Computed values

HSE06 run on Co₂NiGe₂ in #160 finished: theoretical energy gap = 0.00 eV
PBEsol run on Cu3Au-type Au₃Li (remark: without LO-TO splitting) finished: highest Γ-point phonon frequency = 302 cm⁻¹
rSCAN run on rubidium niobate (RbNbO₃) in #160, on the lattice of KNbO3 finished: theoretical energy gap = 2.91 eV
r²SCAN+rVV10 run on Ba₂MnTeO₆ in #225, -1.5% biaxial strain in the (001) plane (remark: not the ground state) finished: max. atomic spin moment ms = 4.330 μ_B [measured: unstrained Ba2MnTeO6 (Fm-3m): ordered moment 4.34 μB (for Mn, 2.1 K, neutron powder diffraction)]
HSE06 run on Ga₅Al₂As₄Sb₃ in #160 finished: ΔEf = -0.36 eV atom⁻¹
r2SCAN run on Ta3MoCo2 in Fmm2 finished: electronic density of states near the Fermi level (within about 0.2 eV) = 0.828 states/eV per atom
PBEsol run on La2PtGa3 in Imm2 (remark: without LO-TO splitting) finished: highest Γ-point phonon frequency = 249 cm⁻¹
r2SCAN run on MgCuAl in #107, on the lattice of MgZnAl finished: mean nearest-neighbour distance = 2.681 Å, mean bond length between the Cu site and its 12 nearest neighbours = 2.785 Å
PBEsol run on AgHg₂GaO₄ in #121 finished: softest optical mode frequency at q = 0 (negative if unstable) = -41.17 cm⁻¹
r²SCAN+D3(BJ)-ATM run on CsMg₂GaSe₄ in #121 finished: softest optical mode frequency at q = 0 (negative if unstable) = 47.83 cm⁻¹, mean high-frequency relative permittivity = 4.969, isotropically averaged refractive index n(λ → ∞) = 2.229
r²SCAN+SOC run on Ba₂YO₄ in #139, on the lattice of Ba2InO4 finished: electronic density of states near the Fermi level (within about 0.2 eV) = 1.011 states/eV per atom
r2SCAN run on LiCaN in #62 finished: volume = 14.2 Å^3/atom
GFN1-xTB (tight binding) run on In₃P₂As in #115 finished: volume = 27.0 Å^3/atom
HSE06 run on LaPtNAs in #129 finished: theoretical energy gap = 0.00 eV
r2SCAN run on brownmillerite Sr₂In₂O₅ in #46, +2.4% biaxial strain in the (100) plane (remark: without LO-TO splitting) finished: highest Γ-point phonon frequency = 638 cm⁻¹
PET-OMAD-S+D3(BJ) (machine-learned potential) run on Ba₄P₂ClBr in #10 finished: volume = 33.5 Å^3/atom